1. monoclinic Ge1 Ir3 Pt1 Si3 in #6: PET-OMat-S (machine-learned potential) (remark: without LO-TO splitting) highest zone-center phonon 412 cm⁻¹
2. tetragonal Ga2 K1 Na1 Te4 in #97, uniaxial strain ε = +2% along [110]: GGA-PBEsol (remark: without LO-TO splitting) highest zone-center phonon 223 cm⁻¹
3. SnPtSe2S2, sheet: MACE-MPA-0+D3(BJ) (machine-learned potential) (remark: without LO-TO splitting) highest zone-center phonon 314 cm⁻¹
4. rhombohedral C5 Ti4 V1 in #166: PET-OMat-S (machine-learned potential) (remark: without LO-TO splitting) highest zone-center phonon 693 cm⁻¹
5. monoclinic Ge7 Si5 in #8: MACE-MPA-0 (machine-learned potential) (remark: without LO-TO splitting) highest zone-center phonon 416 cm⁻¹
6. rhombohedral Ca1 Co2 O6 Ti1 in #155: MACE-MPA-0 (machine-learned potential) (remark: without LO-TO splitting) highest zone-center phonon 514 cm⁻¹
7. hexagonal O2 Sn1 in #180: r²SCAN (remark: without LO-TO splitting) highest zone-center phonon 923 cm⁻¹; vs experimental value: O2 Sn1 (rutile, P42/mnm): highest zone-centre phonon 779.2 cm⁻¹ (powder, Raman)
8. orthorhombic Ge1 Hf1 O4 in #65, (001) in-plane biaxial strain of -1%: LDA (remark: without LO-TO splitting) highest zone-center phonon 841 cm⁻¹
9. cubic Ca1 F3 Li1 in #221: LDA (remark: without LO-TO splitting) highest zone-center phonon 633 cm⁻¹
10. hexagonal Cu1 Ni2 Pt1 in #187: PET-OMat-S (machine-learned potential) (remark: without LO-TO splitting) highest zone-center phonon 263 cm⁻¹
11. rhombohedral As1 B1 In1 N1 in #160, at the lattice parameters of GaBNAs: PET-MAD-S 1.6 (machine-learned potential) (remark: without LO-TO splitting) highest zone-center phonon 1075 cm⁻¹
12. trigonal Te in P3121, +1.5% biaxial strain in the (10-10) plane: MS2 (remark: without LO-TO splitting) highest zone-center phonon 134 cm⁻¹; vs experimental value: unstrained Te (P3221): highest zone-centre phonon 141 cm⁻¹ (Raman at room temperature)
13. cubic WO₃, uniaxial strain ε = -1% along [110]: r²SCAN (remark: without LO-TO splitting) highest zone-center phonon 606 cm⁻¹
14. rhombohedral La2 O6 Pt1 Sn1 in #148: MACE-MPA-0 (machine-learned potential) (remark: without LO-TO splitting) highest zone-center phonon 526 cm⁻¹
15. tetragonal As1 Ta1 in #109, (001) in-plane biaxial strain of +1.6%: PET-OMat-S (machine-learned potential) (remark: without LO-TO splitting) highest zone-center phonon 244 cm⁻¹; vs experimental value: unstrained As1 Ta1 (non-centrosymmetric body-centred tetragonal, I41md): highest zone-centre phonon 260.9 cm⁻¹ (single crystal, 300 K, polarized Raman scattering)
16. HfZr2NbO8 in P2/m: MACE-MPA-0 (machine-learned potential) (remark: without LO-TO splitting) highest zone-center phonon 638 cm⁻¹
17. cristobalite-like BPO₄, +2.25% biaxial (001) strain at constant perpendicular cell length: MACE-MPA-0+D3(BJ) (machine-learned potential) (remark: without LO-TO splitting) highest zone-center phonon 1087 cm⁻¹
18. tetragonal Ge2 O6 Ti1 Zr1 in #99: MACE-MPA-0 (machine-learned potential) (remark: without LO-TO splitting) highest zone-center phonon 847 cm⁻¹
19. orthorhombic Sn1 Y1 Zn1 in #74: PET-OMat-S (machine-learned potential) (remark: without LO-TO splitting) highest zone-center phonon 204 cm⁻¹
20. tetragonal In1 N2 Y1 in #123: LDA (remark: without LO-TO splitting) highest zone-center phonon 477 cm⁻¹
21. rhombohedral Be3 Cd1 S3 Se1 in #160: GGA-PBEsol (remark: without LO-TO splitting) highest zone-center phonon 617 cm⁻¹
22. B2 NiAl: GGA-PBE (remark: without LO-TO splitting) highest zone-center phonon 291 cm⁻¹
23. Ga3Al2P3Bi2 in R3m: MACE-MPA-0 (machine-learned potential) (remark: without LO-TO splitting) highest zone-center phonon 417 cm⁻¹
24. Al3Sn in Pm-3n, on the lattice of Zr3Sn: GGA-PBE (remark: without LO-TO splitting) highest zone-center phonon 264 cm⁻¹
25. monoclinic In2 O3 in #12: GGA-PBE (remark: without LO-TO splitting) highest zone-center phonon 612 cm⁻¹; vs experimental value: In2 O3 (Ia-3): highest zone-centre phonon 636 cm⁻¹ (at 10 K, by Raman spectroscopy, on a single crystal)
26. cubic Bi1 Ca1 Li1 in #216: GGA-PBEsol (remark: without LO-TO splitting) highest zone-center phonon 254 cm⁻¹
27. L12 Cu₃Au: GGA-PBEsol (remark: without LO-TO splitting) highest zone-center phonon 225 cm⁻¹
28. rhombohedral In7 Ni4 Sb1 in #160: SevenNet-0 (machine-learned potential) (remark: without LO-TO splitting) highest zone-center phonon 171 cm⁻¹
29. rhombohedral N7 Sc4 Y3 in #166, R3̄m site ordering, fraction of unlike pairs = 43%: PET-MAD-S 1.6 (machine-learned potential) (remark: without LO-TO splitting) highest zone-center phonon 615 cm⁻¹
30. CuPt-ordered In₂PAs in #160, (0001) in-plane biaxial strain of +1%: MACE-MPA-0 (machine-learned potential) (remark: without LO-TO splitting) highest zone-center phonon 287 cm⁻¹
31. tetragonal Mo1 O12 Te3 in #123: PET-MAD-S 1.6 (machine-learned potential) (remark: without LO-TO splitting) highest zone-center phonon 977 cm⁻¹
32. tetragonal Au2 Cd1 S4 Sn1 in #121: PET-OMat-S+D3(BJ) (machine-learned potential) (remark: without LO-TO splitting) highest zone-center phonon 309 cm⁻¹